Q: What does optB88-vdW give for LuNi [Pnma]?
A: The enthalpy of formation is -0.56 eV per atom.
Experimentally, it has a formation enthalpy of -95 kJ/mol, or -0.49 eV per atom (give or take 0.023, by high-temperature direct synthesis calorimetry).

Q: What does r²SCAN give for otavite (CdCO3) [R-3c]?
A: The enthalpy of formation is -1.50 eV per atom.
When it is measured, the formation enthalpy is -747 kJ/mol (G0_1, 298 K).

Task: estimate the GGA-PBEsol result for tetragonal SnO.
Answer: enthalpy of formation -1.33 eV per atom
In the lab, SnO (P4/nmm) shows a formation enthalpy of -286 kJ/mol (tetragonal).

Task: estimate the r²SCAN+D4 result for cubic GeTe.
Answer: enthalpy of formation -0.01 eV per atom
Experiment gives GeTe (R3m) a formation enthalpy of -49.6 kJ/mol (at 298 K).

Q: What does PBE+U give for FeO [Fm-3m]?
A: The enthalpy of formation is -1.46 eV per atom.
In the lab, FeO (Fm-3m) shows a formation enthalpy of -269.9 kJ/mol, or -1.3985 eV/atom (298 K).

Q: What does HSEsol give for Tb3Fe5O12 [Ia-3d]?
A: The enthalpy of formation is -2.59 eV per atom.

Task: estimate the r²SCAN0 result for FeAl [Pm-3m].
Answer: enthalpy of formation -0.20 eV per atom
As measured, it has a formation enthalpy of -50 kJ/mol, or -0.26 eV/atom (B2).

Q: What does HSEsol give for PrNi [Cmcm]?
A: The enthalpy of formation is -0.27 eV per atom.
Experiment gives PrNi (Cmcm) a formation enthalpy of -56.2 kJ/mol (by direct synthesis calorimetry).

Task: estimate the vdW-DF3-opt2 result for RbCu2VS4 [Ama2].
Answer: enthalpy of formation -0.88 eV per atom

Q: What does r²SCAN give for rock-salt LaN [Fm-3m]?
A: The enthalpy of formation is -1.52 eV per atom.
In experiments on it, the formation enthalpy is -71.5 kcal/mol (298 K).

Q: What does PBE+D3 give for rhombohedral LaAlO3?
A: The enthalpy of formation is -3.39 eV per atom.
In the lab, LaAlO3 (R-3c) shows a formation enthalpy of -1801.6 kJ/mol (perovskite, 298 K).

Task: estimate the PET-OMATPES (a learned potential that was trained on r²SCAN), at its own relaxed structure and not DFT's result for B20 CoSi [P213].
Answer: enthalpy of formation -0.49 eV per atom
As measured, it has a formation enthalpy of -24 kcal/mol (FeSi type).

Task: estimate the PET-OMat (a learned potential that was trained on PBE), at its own relaxed structure and not DFT's result for kagome FeGe.
Answer: enthalpy of formation -0.14 eV per atom

Q: What does OFR2 give for half-Heusler TiNiSb?
A: The enthalpy of formation is -0.54 eV per atom.

Q: What does LAK give for rock-salt PbSe?
A: The enthalpy of formation is -0.69 eV per atom.
When PbSe (Fm-3m) is measured, the formation enthalpy is -25.1 kcal/mol (298 K, hot-zone calorimetry).

Task: estimate the HSE06 result for Magnéli phase V4O7.
Answer: enthalpy of formation -2.68 eV per atom
Experiment gives V4O7 (P-1) a formation enthalpy of -631 kcal/mol (298 K).

Task: estimate the HSE06+D3 result for rock-salt LaSb.
Answer: enthalpy of formation -1.50 eV per atom
As measured, LaSb (Fm-3m) has a formation enthalpy of -261.1 kJ/mol (300 K, direct-reaction isoperibol calorimetry).

Task: estimate the r²SCAN result for YAuGe [P63mc].
Answer: enthalpy of formation -0.92 eV per atom

Task: estimate the r²SCAN, corrected for spin-orbit coupling result for Tl2BiP2S7 [C2/c].
Answer: enthalpy of formation -0.41 eV per atom

Task: estimate the SCAN result for YAlO3 [Pnma].
Answer: enthalpy of formation -3.68 eV per atom
Experimentally, it has a formation enthalpy of -1813.4 kJ/mol (perovskite, 298 K).

Q: What does PBE+D3 give for LiGaO2 [Pna21]?
A: The enthalpy of formation is -2.08 eV per atom.

Task: estimate the LDA result for C54-TiSi2.
Answer: enthalpy of formation -0.66 eV per atom
When TiSi2 (Fddd) is measured, the formation enthalpy is -170 kJ/mol (give or take 0.029, by high-temperature calorimetry).

Q: What does LAK give for Cd3As2 [I41/acd]?
A: The enthalpy of formation is -0.23 eV per atom.
In experiments on it, the formation enthalpy is -10 kcal/mol (298 K).

Task: estimate the revPBE result for LiCu3TiS4 [P-43m].
Answer: enthalpy of formation -0.81 eV per atom